{"formula": "orthorhombic calcium metastannate", "observed": "volume = 12.42 Å³/atom (diffraction)", "xc": "PBEsol, at 300 K with vibrations, on the crystal relaxed again in that", "V/N [Å3/atom]": 12.5}
{"formula": "Cu3Au-type Pd3Pb", "observed": "volume = 16.16 Å³/atom (diffraction)", "xc": "r2SCAN0", "V/N [Å3/atom]": 16.6}
{"formula": "delta-titanium(II) hydride", "sg": "No. 225", "observed": "volume = 7.42 Å³/atom (diffraction)", "xc": "HSE06", "V/N [Å3/atom]": 7.0}
{"formula": "Zn3As2", "sg": "P42/nmc", "observed": "volume = 20.33 Å³/atom (diffraction)", "xc": "PBE", "V/N [Å3/atom]": 21.1}